First-principles data

formula  space group  case  method  remark  result  measured
MgZn3Se3Te  P3m1  (11-20)-plane biaxial strain: +1%, cell clamped out of plane  DFT (PBEsol)  without LO-TO splitting  ω_max(Γ) 293 1/cm  -
ScMnCuPt  F-43m  -  DFT (r2SCAN)  -  average volume per atom 16 Å³ per atom  -
SbN2Se2  C2/m  -  SCAN+rVV10  -  density of states within about 0.4 eV of the Fermi energy 0.318 states/eV per atom  -
CsNO2  C2  -  DFT (LDA)  -  enthalpy of formation -1.2 eV per atom  CsNO2 (cubic, Pm-3m): formation enthalpy = -0.9571 eV/atom (298 K)
iron boride (FeB2)  R-3m  -  PBEsol+DMFT  -  largest long-lived d-shell local moment in the paramagnetic state 0.265 μ_B; instantaneous d-shell moment (maximum over sites) 1.700 μ_B; mass enhancement factor 1.350  -
Cd6S2Te3Se  P1  -  Stillinger-Weber (force field)  -  modulus of rigidity (Hill average) 26.10 GPa; E_VRH 66.46 GPa; isotropic Poisson ratio (VRH) 0.273; aggregate compressional wave velocity VP 3.862 km s⁻¹; transverse sound velocity vt of the polycrystalline aggregate 2.157 km s⁻¹; θD^el 231.1 K  -
Y-Zn-Cu compound Y3ZnCu2  P4/mmm  -  PET-MAD-S 1.6 (machine-learned potential)  -  modulus of rigidity (Hill average) 33.33 GPa; E_VRH 85.72 GPa; single-crystal elastic constant C11 111.3 GPa; single-crystal elastic constant C12 43.64 GPa; single-crystal elastic constant C13 45.28 GPa; single-crystal elastic constant C33 109.2 GPa  -
rubidium ruthenium oxide (Rb4RuO4)  C2/m  strained +2.25% in shear between [100] and [010]  DFT (PBEsol)  -  largest local magnetic moment (spin contribution) 1.028 μ_B; strain energy Es 0.253 meV atom⁻¹; τ_shear 0.173 GPa  -
Zr-Pd-Au-Zn compound ZrPdAuZn  F-43m  -  DFT (PBEsol)  -  bulk elastic modulus 156 GPa  -
Al4GeHfO10  Amm2  at 2.5 GPa  AM05  -  calculated energy band gap 4.2 eV  -
Cd-Ga compound CdGa3  P4/mmm  -  DFT (PBEsol)  -  density of states within about 0.2 eV of the Fermi energy 0.364 states/eV per atom; average electron speed at the Fermi level 13.45 10⁵ m/s; modulus of rigidity (Hill average) 6.97 GPa; E_VRH 20.11 GPa; single-crystal elastic constant C11 66.19 GPa; single-crystal elastic constant C12 55.68 GPa  -
SrCaRu2SiGe  P4mm  -  PET-OMAD-S (machine-learned potential)  -  average volume per atom 21 Å³ per atom  -
B3 MgTe  -  (001) biaxial strain, ε = +1.6%  TASK  -  calculated smallest direct gap 4.578 eV  unstrained MgTe (F-43m): band gap = 3.5 eV (quoted in the Experimental column of Table 1)
YPd5Sn  P4/mmm  -  hybrid DFT (HSE06)  -  density of states within about 0.2 eV of the Fermi energy 0.156 states/eV per atom  -
HfPt2Ni  P4/mmm  -  DFT (r2SCAN)  without LO-TO splitting  ω_max(Γ) 188 1/cm  -
ordered PbGe0.25Sn0.75  Cmm2  under uniaxial strain of +3.6% in the [001] direction, other dimensions fixed  DFT (r2SCAN)  -  density of states within about 0.2 eV of the Fermi energy 0.193 states/eV per atom; strain energy Es 7.357 meV atom⁻¹; longitudinal stress in uniaxial tension (+) or compression (−) 1.678 GPa  -
calcium gold nitride (Ca2AuN)  R-3m  -  DFT (PBEsol)  doubtful  average ε∞ 14.36; isotropically averaged refractive index n(λ → ∞) 3.789  -
Ta-Ni-Pt compound Ta6NiPt3  Amm2  (100) biaxial strain, ε = -1.5%  EAM (force field)  without LO-TO splitting  ω_max(Γ) 188 1/cm  -
Na2CaGeCl6  R3  at 2 GPa  DFT (PBEsol)  -  min. optical phonon freq. at Γ (imag. as negative) 73.22 1/cm; average ε∞ 3.434; isotropically averaged refractive index n(λ → ∞) 1.853; refractive index difference ne − no 0.003  -
In5NP4  R3m  under uniaxial strain of -1.5% in the [0001] direction  HISS  -  average volume per atom 23 Å³ per atom  -
NaCl-type CsBr  -  -  DFT (LDA)  -  average volume per atom 43 Å³ per atom  -
Na2NiO2  R-3m  -  HISS  doubtful: it relaxed to a cell whose proportions differ from the given one's by over 8%  largest local magnetic moment (spin contribution) 1.764 μ_B  -
ordered Ta0.5Nb0.5Co3  Fm-3m  -  vdW-DF-cx  -  density of states within about 0.2 eV of the Fermi energy 0.970 states/eV per atom; modulus of rigidity (Hill average) 149.8 GPa; E_VRH 378.1 GPa; single-crystal elastic constant C11 410.8 GPa; single-crystal elastic constant C12 192.1 GPa; single-crystal elastic constant C44 184.9 GPa  -
V4CN  P-3m1  -  AM05  -  average volume per atom 10 Å³ per atom  -